Simulation summary

Compound & Symmetry & Case & Functional & Remark & Calculated E_gap [eV] & experimental value \\
\hline
Na₃CmF₈ & I4/mmm & - & HSE06 & - & 0.93 & - \\
MgPtTaO₆ & P4₂nm & - & HSE06 & - & 0.20 & - \\
Tl2CuCrS4 & Fddd & - & HSE06 & - & 0.65 & - \\
BaAg2SnS4 & I222 & on the r2SCAN structure & G0W0@HSE06 & - & 1.96 & band gap 1.88 eV (orthorhombic, single crystal) \\
LiTi₂Br₈ & C2/m & - & HSE06 & - & 0.55 & - \\
LaAuS₂ & Pnnm & - & GW (G0W0@r²SCAN) & - & 2.73 & - \\
Tl₃Er₃US₈ & R3̄m & - & r²SCAN+rVV10 & 4f levels left out & 0.71 & - \\
tetragonal silver indium sulfide & - & at the r2SCAN geometry & evGW0 & - & 1.87 & band gap 1.88 eV (chalcopyrite, 300 K, direct) \\
wurtz-stannite Cu₂MgSiS₄ & - & - & GW (G0W0@r²SCAN) & - & 3.23 & band gap 3.2 eV (powder, UV/Vis/NIR diffuse reflectance) \\
Ca₅SbP₂ & I4/mcm & - & HSE06 & - & 0.79 & - \\
Ce₂H₂BrCl₃ & P3m1 & - & HSE06 & - & 4.12 & - \\
Tl₂NiI₂Cl₂ & Fmmm & - & r²SCAN+U+rVV10 & - & 1.02 & - \\